Simulation summary

Crystal & Symmetry & Case & Functional & Result & expt. \\
\hline
In$_{4}$AgBa & No. 63 & - & r²SCAN & cell volume per atom 27.2 Å3/atom & - \\
lead tellurate (PbTeO$_{4}$) & No. 15 & - & r2SCAN+rVV10 & bulk modulus 104 GPa & - \\
Ga$_{3}$FeZn$_{8}$O$_{9}$N$_{3}$(010) surface & No. 1 & - & r²SCAN & E$_{surf}$ 0.97 J m-2 & - \\
BiMgO(PO4) & P21/c & (001) surface & r²SCAN & E$_{surf}$ 0.77 J m-2 & - \\
vanadium(V) oxide (V$_{2}$O$_{5}$) & No. 1 & - & r2SCAN+rVV10 & cell volume per atom 11.6 Å3/atom & V2O5 (Pmmn): volume 12.91 Å³/atom (diffraction) \\
Na2BaBi3TcO13 & R3 & - & HSE & calculated minimum vertical gap between the valence and conduction bands 2.16 eV; bandgap calculated with spin–orbit coupling (SOC) 2.09 eV & - \\
Al$_{6}$Zn$_{12}$Ag$_{17}$Cu & No. 6 & - & GGA-PBEsol & bulk modulus 113 GPa & - \\
NiSbAsO$_{4}$ & No. 26 & - & r2SCAN+U & calculated minimum vertical gap between the valence and conduction bands 2.88 eV & - \\